Pt$_{15}$AlSn$_{4}$ [No. 123] was studied in DFT-r2SCAN, where its V/N equals 16 Å^3/atom. Within r2SCAN+rVV10, RbLiSnSe2 [C2/m] is found to have a V/N of 29 Å^3/atom. Within r2SCAN+U, MgMn4O8 [R-3m] is found to have a V/N of 11 Å^3/atom. Within r2SCAN+U+rVV10, AgCo$_{2}$F$_{12}$ [No. 2] is found to have a V/N of 12 Å^3/atom. Within DFT-r2SCAN, WNi$_{4}$Pt [No. 216] is found to have a V/N of 12 Å^3/atom. Ag2Cr2O7 [P-1] was studied in DFT-r2SCAN, where its V/N equals 13 Å^3/atom. Experiment gives it a volume of 13.74 Å³/atom (diffraction). Ca2Zn3Sn6 [Cmcm] was studied in DFT-r2SCAN, where its V/N equals 25 Å^3/atom. Y$_{3}$PdPt$_{2}$In$_{2}$Sn [No. 38] was studied in DFT-r2SCAN, where its V/N equals 22 Å^3/atom. Sc$_{4}$NiRh$_{3}$ [No. 123] was studied in DFT-r2SCAN, where its V/N equals 16 Å^3/atom. Within DFT-r2SCAN, Nb12Ga3Sn [Pmmm] is found to have a V/N of 18 Å^3/atom. Within DFT-r2SCAN, LaMg2PtSi [I4mm] is found to have a V/N of 22 Å^3/atom. Within r2SCAN+rVV10, Tl2HoInI6 [R3] is found to have a V/N of 44 Å^3/atom. Hf$_{2}$CoSn$_{2}$ [No. 12] was studied in DFT-r2SCAN, where its V/N equals 20 Å^3/atom. Within DFT-r2SCAN, Ru-1212 [No. 123] is found to have a V/N of 12 Å^3/atom. NaRa$_{4}$Bi$_{3}$O$_{12}$ [No. 229] was studied in DFT-r2SCAN, where its V/N equals 16 Å^3/atom. Within DFT-r2SCAN, CrTiS$_{3}$ [No. 148] is found to have a V/N of 18 Å^3/atom. Na$_{2}$CrSbTe$_{4}$ [No. 10] was studied in r2SCAN+rVV10, where its V/N equals 29 Å^3/atom. Within DFT-r2SCAN, HfPtZn$_{11}$ [No. 12] is found to have a V/N of 15 Å^3/atom. Within r2SCAN+rVV10, Ag2PoAt [P-1] is found to have a V/N of 31 Å^3/atom. Within r2SCAN+U, Cu$_{3}$GeO$_{4}$ [No. 121] is found to have a V/N of 12 Å^3/atom. Within r2SCAN+rVV10, C$_{4}$H$_{2}$OS$_{4}$ [No. 14] is found to have a V/N of 14 Å^3/atom. In the lab, C4H2OS4 (P21/c) shows a volume of 15.27 Å³/atom (293 K, diffraction). Within DFT-r2SCAN, Y$_{4}$AuAl$_{3}$ [No. 123] is found to have a V/N of 23 Å^3/atom. Within DFT-r2SCAN, Pd$_{14}$PtAg [No. 38] is found to have a V/N of 15 Å^3/atom. MnNi$_{5}$ [No. 65] was studied in DFT-r2SCAN, where its V/N equals 11 Å^3/atom. ordered Ba$_{0.5}$Sr$_{0.5}$CuP [No. 164] was studied in DFT-r2SCAN, where its V/N equals 22 Å^3/atom. Within DFT-r2SCAN, Ag$_{3}$Pd$_{3}$RhO$_{8}$ [No. 2] is found to have a V/N of 14 Å^3/atom. Within r2SCAN+U+rVV10, CsBiMn$_{2}$Br$_{8}$ [No. 155] is found to have a V/N of 34 Å^3/atom. Within r2SCAN+rVV10, BaAl$_{4}$Te$_{7}$ [No. 31] is found to have a V/N of 33 Å^3/atom. C15H18ClNO2 [P-1] was studied in r2SCAN+rVV10, where its V/N equals 9 Å^3/atom. CsRb₂CeCl₆ [P2₁/c] was studied in r2SCAN+U, where its V/N equals 38 Å^3/atom. Within DFT-r2SCAN, Rh$_{2}$TaAl [No. 123] is found to have a V/N of 14 Å^3/atom. Within DFT-r2SCAN, CaIn$_{2}$TiO$_{6}$ [No. 146] is found to have a V/N of 12 Å^3/atom.